DFT results

PET-OMat-S+D3(BJ) (machine-learned potential) run on HgCd2SSe2 (P1) finished: G_Hill = 14.21 GPa, Hill-averaged Young's modulus = 39.04 GPa, Voigt-Reuss-Hill Poisson ratio ν_VRH = 0.374, longitudinal sound speed in the polycrystalline material = 3.392 km/s, shear sound speed (polycrystalline) = 1.521 km/s, Debye temperature (elastic) = 168.8 K
HSE06 run on Pd2AsSe (001) (P21/c), 14.2 Å thin film (remark: doubtful: it includes the strain energy of another functional's geometry) finished: surface energy γ = 0.70 J/m2
HSE06 run on AgAu3Sn (C2/c), (001) surface, 9.7 Å film (remark: doubtful: the cells may differ in a second way, such as a distortion that only some of them made, so their differences needn't come from the stated change) finished: density of states N(E) averaged over approximately EF ± 0.2 eV = 0.250 states/eV per atom
HSE06 run on Ba3FeNb2O9 (P-3m1) finished: E_form = -2.85 eV atom⁻¹
optB88-vdW run on Pt2CuAl (P4/mmm), Ta substituting for Al (TaAl), substituted fraction x = 1/8 finished: density of states N(E) averaged over approximately EF ± 0.4 eV = 0.240 states/eV per atom
HSE06 run on TaIr (I41/amd), (001) surface, 10.4 Å film finished: E_vac − EF = 4.44 eV
r²SCAN run on Y3AuZn2 (P-3m1) finished: atomic volume = 22.8 Å³ per atom
vdW-DF2 run on MnS2 (Pm), neutral missing S atom (VS) (site 4 of 4), 24-atom supercell, Mn-rich conditions (remark: doubtful: it includes the strain energy of another functional's geometry) finished: formation enthalpy = 0.20 eV
LDA run on BaY2Ag3 (P4/mmm), (110) surface, 7.9 Å film (remark: doubtful: it includes the strain energy of another functional's geometry) finished: surface energy γ = 1.07 J/m2
HSE06 run on ScPt2In, (110) film, about 7 Å thick, with Sn for the outermost In finished: theoretical electronic band gap = 0.00 eV
PBEsol run on FeCo7Pd4 (P3m1) finished: density of states N(E) averaged over approximately EF ± 0.4 eV = 1.058 states/eV per atom, spin polarisation in the vicinity of the Fermi level = -54.98 %, highest spin magnetic moment among all atomic sites = 2.516 Bohr magnetons
HSE03 run on ordered Ga0.5Al0.5As0.5Sb0.5 (11-20) (R3m), 6.3 Å thin film finished: theoretical smallest direct gap = 0.656 eV
PBEsol run on Pt2Si3 (P63/mmc), Ge substituting for Pt (GePt), substituted fraction x = 1/12 finished: density of states N(E) averaged over approximately EF ± 0.4 eV = 0.284 states/eV per atom
r²SCAN run on RuAl6 (Cmcm), Pd substituting for Al (site 3 of 3), 1 in 24 finished: substitutional energy = -0.88 eV
r²SCAN run on Mg14ZnSi (P-6m2), neutral missing Mg atom (VMg) (next to 10 Mg, 1 Si and 1 Zn), 32-atom supercell, elemental reference states finished: formation enthalpy = 0.71 eV
r²SCAN run on PdAl (110) (P213), 6.9 Å thin film finished: E_vac − EF = 4.64 eV
MACE-MPA-0+D3(BJ) (machine-learned potential) run on ordered In0.625Ga0.375P0.5As0.5 (Cm) finished: bulk modulus = 67 GPa
PBEsol run on Ru4Cu3O12 (Im-3), N substituting for O, 1 in 24 finished: density of states N(E) averaged over approximately EF ± 0.4 eV = 0.653 states/eV per atom
HSE06 run on trirutile NiTa2O6, Re substituting for Ni (ReNi), substituted fraction x = 1/4 finished: theoretical energy separation between the highest filled and lowest empty states = 0.000 eV, total spin moment ms of the cell = 7 Bohr magnetons, highest spin magnetic moment among all atomic sites = 1.758 Bohr magnetons
PET-OMAD-S (machine-learned potential) run on CuSiAsS (11-20) (R3m), 5.6 Å thin film finished: surface energy γ = 0.62 J/m2
PBEsol run on CoNi3Si8 (Fmmm), neutral missing Ni atom (VNi) (site 1 of 2), cell size N_atoms = 24 finished: density of states N(E) averaged over approximately EF ± 0.4 eV = 0.272 states/eV per atom
HSE06 run on Sr5Au2O8 (I4/mmm) finished: atomic volume = 15.1 Å³ per atom [experiment: Sr5Au2O8 (F222): volume = 14.97 Å³/atom (diffraction)]
vdW-DF-C09 run on Ga3Al4P6As (R3m), neutral Ga antisite on the Al site (GaAl) (site 3 of 4), 56-atom supercell, elemental reference states (remark: doubtful: it includes the strain energy of another functional's geometry) finished: formation enthalpy = 0.46 eV
r²SCAN run on PbSnSe2 (11-20) (R-3m), 10.6 Å thin film finished: E_vac − EF = 4.15 eV